Calculated properties

trigonal HgPb3S4 (#156) was studied in DFT (r2SCAN), where its V/N equals 32.5 Å3/atom.
tetragonal PdRh (#123) (uniaxially strained by -2.4% along [110]) was studied in DFT (PBEsol), where its strain averaged over the two transverse directions equals 0.927 %.
Ge3Bi2Te6 (R3m) was studied in rev-vdW-DF2, where its DOS within ~0.4 eV of EF equals 0.251 states/eV per atom.
A sheet of VW2S3Se3 (on the lattice of NbW2S3Se3) was studied in DFT (r2SCAN), where its DOS within ~0.2 eV of EF equals 0.355 states/eV per atom.
rhombohedral CuAgCl2 (#166) (under 8 GPa pressure) was studied in PET-OMat-S (machine-learned potential), where its V/N equals 16.9 Å3/atom.
hexagonal ordered Ta0.5Nb0.5P (#187) was studied in PET-OMAD-S (machine-learned potential) (remark: without LO-TO splitting), where its ω_max(Γ) equals 394 1/cm.
orthorhombic SiO2 (#46) ((001) in-plane biaxial strain of +0.5%) was studied in DFT (PBEsol) (remark: doubtful), where its a-axis length equals 10.04 angstrom, its b lattice parameter equals 8.560 angstrom and its c-axis length equals 5.107 angstrom.
Within DFT (PBEsol), tetragonal ordered Zn0.5Cd0.5O (#123) (under 6 GPa pressure) is found to have an a-axis length of 3.168 angstrom, a c-axis length of 4.468 angstrom, a ρ of 7.767 g/cc, an average nearest-neighbor distance of 2.234 angstrom, a smallest first-neighbour distance of oxygen of 2.234 angstrom and a d_max from O to its first coordination shell of 2.240 angstrom.
Within DFT-LDA, tetragonal ordered SnCdSe1.5Te0.5 (#123) is found to have a calculated electronic band gap of 0.00 eV.
In the lab, YTaO4 (P2/c) shows a volume of 12.22 Å³/atom (diffraction). YTaO4 (I-4m2) was studied in DFT (PBEsol), where its V/N equals 14.6 Å3/atom.
Within DFT (PBEsol), In5PAs4 (R3m) is found to have a V/N of 27.7 Å3/atom.
rhombohedral ordered Sr0.5Ca0.5S0.5Te0.5 (#160) (uniaxially strained by -1% along [0001]) was studied in MACE-MPA-0 (machine-learned potential), where its energy difference ΔE with respect to the unstrained lattice equals 0.486 meV per atom and its uniaxial tensile stress (negative in compression) equals -0.516 GPa.
Within revPBE, CdRh2O4 (Fd-3m) (on the lattice of ZnRh2O4) is found to have a hole effective mass mh* harmonically averaged over directions of 2.346 m0.
KSe (P-62m) was studied in optB88-vdW, where its V/N equals 34.4 Å3/atom.
A nanosheet of Sb2SeTe2 (-1% uniaxial strain along the shortest lattice vector) was studied in MACE-MPA-0 (machine-learned potential), where its energy difference ΔE with respect to the unstrained lattice equals 0.404 meV per atom and its uniaxial membrane stress (negative in compression) equals -0.410 N/m.
hexagonal MoTiS4 (#187) (uniaxially strained by -1.5% along [1-100]) was studied in optB88-vdW (remark: doubtful), where its DOS within ~0.2 eV of EF equals 0.167 states/eV per atom.
Within optB86b-vdW, alpha-VSr2O4 is found to have a DOS within ~0.2 eV of EF of 0.327 states/eV per atom, a spin polarisation near the Fermi level of 82.68 % and a largest local spin magnetic moment μ_spin of 0.751 μ_B.
Within SevenNet-0 (machine-learned potential), cubic GeTiO3 is found to have a V/N of 11.7 Å3/atom.
Measurements on unstrained MgSiO3 (R-3) find a highest zone-centre phonon of 802 cm⁻¹ (powder, 293 K, Raman spectroscopy). Within MACE-MPA-0 (machine-learned potential), LiNbO3-type MgSiO3 (uniaxially strained by -1.6% along [1-100]) (remark: without LO-TO splitting) is found to have an ω_max(Γ) of 832 1/cm.
Within DFT (PBEsol), monoclinic ordered Zr0.6Hf0.4O2 (#12) is found to have a ρ of 8.163 g/cc, an average nearest-neighbor distance of 2.175 angstrom, an a-axis length of 11.84 angstrom, a b lattice parameter of 3.570 angstrom, a c-axis length of 8.744 angstrom and an angle between the a and c axes of the conventional cell of 119.5 degrees.
As measured, TiSrO3 (Pm-3m) has an electron mass of 1.8 mₑ (roughly, a density-of-states mass, at light doping, below 9 K, from the electronic specific heat, on Nb-doped single crystals). cubic TiSrO3 (#221) (-4.5% equibiaxial strain in (111), other strain components zero) was studied in RPBE, where its electron effective mass equals 0.52 m0.
Within CHGNet 0.3.0 (machine-learned potential), trigonal Al2Ga4N3P3 (#156) (+2% equibiaxial strain in (0001), other strain components zero) is found to have an energy difference ΔE with respect to the unstrained lattice of 6.718 meV per atom and an average of the two in-plane principal stresses (tension taken as positive) of 3.368 GPa.
Within DFT (PBEsol), tetragonal PbSn3Cd4 (#121) (with the lattice vectors of In4Sn3Pb) is found to have an average nearest-neighbor distance of 2.994 angstrom and an average distance from the Cd site to its 6 nearest neighbors of 3.106 angstrom.
A sheet of Ge2CrMoTe6 was studied in DFT (PBE), where its net spin moment equals 0.60 μB per atom.